When CoGa3 (space group P42/mnm) is calculated with AM05, the volume is 15.1 Å³ per atom. In experiments on it, the volume is 15.33 Å³/atom (diffraction).
We ran rev-vdW-DF2 on europium(II) fluoride (space group No. 225) and found that its volume is 16.4 Å³ per atom. When it is measured, the volume is 16.23 Å³/atom (diffraction).
We ran MS2 on SrTa2O6 (space group Pnma) and found that its volume is 13.1 Å³ per atom. In the lab, it shows a volume of 13.12 Å³/atom (diffraction).
We ran r²SCAN+D3 on cotunnite-type CaH2 (space group Pnma) and found that its volume is 11.5 Å³ per atom. In the lab, it shows a volume of 11.98 Å³/atom (diffraction).
We ran vdW-DF2 on SnNb2O6 (space group C2/c) and found that its volume is 14.1 Å³ per atom. When it is measured, the volume is 12.87 Å³/atom (diffraction).
When lithium nitrate (space group No. 167) is calculated with PET-OMATPES (a learned potential that was trained on r²SCAN), at its own relaxed structure and not DFT's, the volume is 9.3 Å³ per atom.
We ran vdW-DF3-opt2 on beta-Ge3N4 (space group P63/m) and found that its volume is 12.5 Å³ per atom.
When chalcopyrite cadmium germanium arsenide is calculated with HSEsol, the volume is 24.5 Å³ per atom.
We ran optB88-vdW on Na₂CdGe₂S₆ (space group No. 9) and found that its volume is 24.3 Å³ per atom. Experimentally, it has a volume of 23.99 Å³/atom (296 K, diffraction).
We ran vdW-DF-cx on K₃Ta₂AsS₁₁ (space group No. 9) and found that its volume is 24.1 Å³ per atom. Experimentally, it has a volume of 24.22 Å³/atom (100 K, diffraction).
When rock-salt sodium bromide is calculated with BEEF-vdW, the volume is 27.6 Å³ per atom. As measured, NaBr (Fm-3m) has a volume of 26.65 Å³/atom (305 K, diffraction).
When half-Heusler LiCdP is calculated with BLYP, the volume is 20.3 Å³ per atom.
When A15 Nb3Al (space group Pm-3n) is calculated with PBE0, the volume is 17.1 Å³ per atom.
When rock-salt lithium chloride is calculated with r2SCAN meta-GGA, the volume is 16.8 Å³ per atom. As measured, it has a volume of 17.00 Å³/atom (diffraction).
We ran PBE+D3 on chalcopyrite zinc tin arsenide (space group No. 122) and found that its volume is 25.2 Å³ per atom. Experiment gives it a volume of 25.04 Å³/atom (diffraction).
When Ti₄Ni₂O (space group No. 227) is calculated with HSE06 hybrid DFT, the volume is 12.8 Å³ per atom. Measurements on it find a volume of 12.98 Å³/atom (diffraction).